Calculated properties

Crystal & Symmetry & System & Method & Remark & Result & experiment \\
\hline
K3NbO8 & I-42m & neutral oxygen vacancy (5-fold site), 24-atom cell, from the pure elements & LDA & doubtful: it includes the strain energy of another functional's geometry & defect formation enthalpy ΔHf 0.45 eV & - \\
Nb2S5(100) surface & C2 & 19.5 Å film & r2SCAN & - & E_vac − E_VBM 6.52 eV & - \\
KNb4O5F & P4/mmm & boron on the oxygen site (4-fold site), 10% B & r2SCAN & - & a 4.171 Å; lattice constant c 8.481 Å; avg. dopant–NN distance (4 neighbors) 2.122 Å; volume change per atom 1.765 % & - \\
CaC2 & Cmcm & - & LDA & - & atomic volume 12.2 Å³/atom & CaC2 (P-1): volume 16.32 Å³/atom (diffraction) \\